We ran DFT (r2SCAN) on CsLaCl$_{3}$ (Pm$\bar{3}$m) and found that its ΔH$_{f}$ is -2.28 eV/atom. When Cs2CaPdCl6 (I4/mmm) is calculated with DFT (PBE), the net spin moment is 0.00 Bohr magnetons per atom. When As$_{2}$S$_{3}$ (R3c) is calculated with hybrid DFT (HSE06), the calculated band-gap energy is 2.19 eV. Experiment gives As2S3 (amorphous) an optical gap of 2.32 eV (300 K, liquid quenched). When Mo2RbF7 (I4/mmm) is calculated with r²SCAN+U, the ΔH$_{f}$ is -2.76 eV/atom. When KSrAu$_{2}$Si$_{2}$ (P$\bar{6}$m2) is calculated with DFT (r2SCAN), the B$_{0}$ is 49 GPa. We ran r²SCAN+U on Li$_{3}$Cr$_{2}$O$_{5}$ (P$\bar{1}$) (remark: the magnetic order is undecided) and found that its site magnetic moment (max.) is 2.20 μ_B, its saturation magnetization is 0.69 T, its modulus of the electron spin polarization P(E$_{F}$) is 100 % and its energetic preference for ferromagnetism over the lowest-lying alternative ordering is 4 meV per magnetic atom. When La2PtSi2 (C2/m) is calculated with r²SCAN, from the Fermi surface, the directionally averaged Drude plasma energy is 1.90 eV. When LiAg$_{2}$SO$_{4}$ (I4/mmm) is calculated with r²SCAN+D4, the net spin moment is 0.00 Bohr magnetons per atom. We ran DFT (PBE) on RbAlPCl$_{7}$ (R3) and found that its calculated smallest direct gap is 4.46 eV. We ran r²SCAN+rVV10 on Na$_{2}$La$_{2}$SnSe$_{5}$ (C2/m) and found that its V/N is 27.8 A^3/atom. When MoBe$_{22}$ (Fd$\bar{3}$m) is calculated with DFT (r2SCAN), the B$_{0}$ is 134 GPa. When BaCa2Si3O9 (P-1) is calculated with DFT (r2SCAN), the V/N is 13.3 A^3/atom. In experiments on it, the volume is 13.20 Å³/atom (diffraction). When Mn$_{11}$ZrSi$_{16}$O$_{48}$ (C222) is calculated with r²SCAN+U+rVV10, the V/N is 10.5 A^3/atom. We ran r²SCAN+U on RuNiLa2O6 (R-3) and found that its theoretical density is 7.25 g/cc. When Y$_{4}$NiSn$_{8}$ (Pmm2) is calculated with DFT (r2SCAN), the V/N is 25.0 A^3/atom. We ran hybrid DFT (HSE06) on YBr (P4/nmm) and found that its E$_{g}$ (HSE06) is 0.63 eV.